Computed values

compound	symmetry	case	method	remark	result	experimental value
fluorite TbO2	Fm-3m	4f electrons in the valence	PBE+U	-	spin moment of Tb 6.18 μB	ordered moment = 6.25 μB (for Tb)
hauerite (MnS2)	Pa-3	-	LDA	-	bulk modulus 176 GPa	bulk modulus = 76 GPa (hauerite, powder, isothermal, static compression)
A15 V3Sn	Pm-3n	-	AM05	-	lattice constant a 4.895 Å	a = 4.97 Å (diffraction)
lanthanum tetraboride	P4/mbm	-	BEEF-vdW, with its ensemble's spread	-	energy of formation -0.57 eV per atom	-
yttrium indium oxide	P63cm	-	PBE+D3	-	calculated least direct gap 2.31 eV	-
scheelite-type lead(II) molybdate	-	-	r²SCAN+D4	-	static permittivity 29.5	static permittivity = 34 (tetragonal, in the basal plane)
foordite (tin niobate)	-	-	vdW-DF3-opt2	-	volume 13.0 Å³ per atom	volume = 12.87 Å³/atom (diffraction)
BaEr2ZnO5	Pnma	-	revPBE	-	volume 14.2 Å³ per atom	volume = 13.70 Å³/atom (diffraction)
beta-pyrochlore CsOs2O6	-	-	vdW-DF3-opt2	-	spin moment of Os 0.00 μB	-
marcasite-type iron diselenide	Pnnm	-	vdW-DF2	-	elastic constant C33 173 GPa; elastic constant C44 56.1 GPa; elastic constant C66 75.3 GPa	-
osmium digermanide	C2/m	-	r²SCANh	-	calculated least direct gap 0.83 eV	-
B2 nickel monoaluminide	-	-	revPBE	-	isotropic shear modulus 70.0 GPa; isotropic Young's modulus 182 GPa; isotropic Poisson's ratio 0.302; elastic constant C11 199 GPa; elastic constant C12 131 GPa; elastic constant C13 131 GPa	shear modulus = 71.5 GPa (B2, 298 K), Young's modulus = 206 GPa (B2), Poisson's ratio = 0.313 (polycrystal, 295 K), C11 = 204.6 GPa (single crystal), C12 = 135.4 GPa (single crystal)
rock-salt silver(I) chloride	Fm-3m	-	r²SCAN+D3	-	longitudinal speed of sound 3.39 km/s; transverse speed of sound 1.23 km/s; Debye temperature 145 K	longitudinal speed of sound = 3.132 km/s (rock salt, 293 K, Hill average of single-crystal constants, ultrasonic pulse), transverse speed of sound = 1.206 km/s (rock salt, 300 K, Hill average of single-crystal constants, ultrasonic pulse), Debye temperature = 183 K (298 K, calorimetric, room temperature fit)
hexagonal close-packed osmium	-	-	PBEsol	-	lattice constant a 2.729 Å; lattice constant c 4.309 Å	a = 2.73, c = 4.32 Å (hexagonal)
nickel thiophosphate	C2/m	-	HSE06+D3	D3 may have made this false	volume 17.8 Å³ per atom	-
beta-dimolybdenum nitride	-	-	BEEF-vdW	-	isotropic shear modulus 90.8 GPa; isotropic Young's modulus 247 GPa; isotropic Poisson's ratio 0.359; elastic constant C11 533 GPa; elastic constant C12 129 GPa; elastic constant C13 233 GPa	Mo2N (fcc, Fm-3m): Young's modulus = 401 GPa (film, nanoindentation)
δ′-LiAl3	Pm-3m	-	B3LYP	-	energy of formation -0.18 eV per atom	-
ZnS2	Pa-3	-	rVV10	-	energy of formation -0.45 eV per atom	-
Pt	Fm-3m	-	revPBE	-	lattice constant a 3.986 Å	a = 3.923 Å (face-centered cubic)
CsYZnSe3	Cmcm	-	rVV10	-	volume 30.5 Å³ per atom	volume = 29.82 Å³/atom (153 K, diffraction)
rock-salt strontia	-	-	PBE+D3	of the electrons alone, at long wavelengths	refractive index 1.95; birefringence 0.000	refractive index = 1.87 (average index)
Ni2VGa	Fm-3m	-	rVV10	-	spin moment of Ni 0.00 μB; spin moment of V 0.00 μB	-
antifluorite lithium telluride	-	-	r²SCAN+rVV10, corrected for spin-orbit coupling	-	energy of formation -1.17 eV per atom	formation enthalpy = -85 kcal/mol (298 K)
B2 TiOs	-	-	HSEsol	-	lattice constant a 3.052 Å	a = 3.077 Å (B2)